r2SCAN+rVV10 run on CaPb₂TeO₆ (P2₁/c, No. 14) finished: volume = 14.2 Å³ per atom
r²SCAN run on La₂YAl (P4/mmm, No. 123) finished: volume = 29.8 Å³ per atom
r²SCAN run on K2Cd3Tl (P4332) finished: volume = 30.2 Å³ per atom
r2SCAN+rVV10 run on YTe (P6₃/mmc, No. 194) finished: volume = 29.3 Å³ per atom [expt.: YTe (Fm-3m): volume 28.57 Å³/atom (diffraction)]